Compound	Symmetry	Method	Result	experiment
BiTe2O5Br	P4/mmm	r2SCAN+rVV10	density 7.65 g/cm3; energy relative to competing phases 132 meV/atom; E_coh per atom 3.63 eV/atom	-
CdHfS3 (cadmium hafnium sulfide)	R-3	r2SCAN+rVV10	computed bandgap energy 1.96 eV	-
CsVO3 (caesium metavanadate)	Pbcm	r2SCAN+U	computed smallest direct band-gap energy Eg,dir 3.55 eV	-
Ca1 P2 Se6 V1	P-31c	r2SCAN+rVV10	density 4.24 g/cm3; energy relative to competing phases 38 meV/atom; E_coh per atom 3.84 eV/atom	-
Cs2NiI4 (cesium nickel iodide)	Cmcm	r2SCAN+rVV10 fit to orders	magnon bandwidth from energy mapping 22 meV; θCW (fit to energies of magnetic configurations) -86 K; magnon velocity from energy mapping 12.9 km/s	-
Ti4Fe4H (titanium iron hydride)	I4/mmm	r²SCAN	density 6.21 g/cm3; E_coh per atom 4.64 eV/atom; total DOS at the Fermi energy 0.491 per eV per atom	-
Ge1 Hf1 Te1	P4/nmm	PBE	computed bandgap energy 0.00 eV	-
MnGeO3 (manganese metagermanate)	Pmma	PBEsol+DMFT at 600 K	proportion of states on the magnetic ions at the poorer edge of the DMFT band gap, defined as 0 if the gap is absent or set by a broad band 0.0 %	-
SrIrIn2	Cmcm	r²SCAN	net magnetic moment μ 0.00 μ_B/atom	-
huntite-type erbium aluminum borate	-	r2SCAN0	volume 8.8 A^3/atom	volume 8.99 Å³/atom (296 K, diffraction)
Mn2O(SeO3)2	Cm	r2SCAN+U+rVV10	density 4.35 g/cm3	-
half-Heusler LiMgP	F-43m	PBE	computed bandgap energy 1.54 eV	band gap 2.3 eV (cubic MgAgAs type (C1b, half-Heusler), powder, 300 K, UV-Vis diffuse reflectance)
Al2Sb4O13	C2/m	r²SCAN	shear modulus 81 GPa; tensile modulus 212 GPa	-
UFeSi2 (uranium iron silicide)	Pbcm	r²SCAN	ΔHf -0.44 eV/atom	-
F4 O2 Re1 Tl2	C2/m	r2SCAN+rVV10	volume 15.9 A^3/atom	-
B2 K3 O6 Y1	Pnnm	r²SCAN	ΔHf -2.70 eV/atom	-